- trigonal InGaTeO6 (No. 149): hybrid DFT (HSE06) calculated band gap 2.12 eV
- tetragonal CsBaI3 (No. 129): hybrid DFT (HSE06) calculated band gap 4.26 eV
- KLiCd2Bi2 (P-3m1): hybrid DFT (HSE06) calculated band gap 0.00 eV
- hexagonal ordered La3In0.5Ga0.5 (No. 187): r²SCAN+rVV10 calculated band gap 0.00 eV
- triclinic Cu2In3Si6As9 (No. 1): hybrid DFT (HSE06) calculated band gap 1.25 eV
- PbGeTe2 (R3m): hybrid DFT (HSE06) calculated band gap 1.08 eV
- LaPO4 (I41/amd): hybrid DFT (HSE06) calculated band gap 7.29 eV; vs expt.: LaPO4 (P21/c): band gap 8.7 eV
- LiMgPdSn-type MnFeCoSi: hybrid DFT (HSE06) calculated band gap 0.00 eV
- tetragonal Zn2GeSiAs4 (No. 82): DD-RSH-CAM with spin-orbit coupling calculated band gap 1.44 eV
- spinel CuIn5S8: hybrid DFT (HSE06) calculated band gap 1.08 eV; vs expt.: CuIn5S8 (alloy, Fd-3m): band gap 1.5 eV (optical gap)
- orthorhombic AgSbP14 (No. 62): DFT (r2SCAN) calculated band gap 1.44 eV
- hexagonal Rb3InO3 (No. 176): r²SCAN+rVV10 calculated band gap 1.99 eV
- rock-salt SrS (No. 225): HSE06+D3 calculated band gap 3.36 eV; vs expt.: band gap 4.32 eV (an indirect gap, at an unstated temperature)
- trigonal In5Se5Br3 (No. 156): r²SCAN+rVV10 calculated band gap 1.54 eV
- NaSrAg4 (F-43m): DFT (r2SCAN) calculated band gap 0.00 eV
- half-Heusler LuAuSn: DFT (r2SCAN) calculated band gap 0.00 eV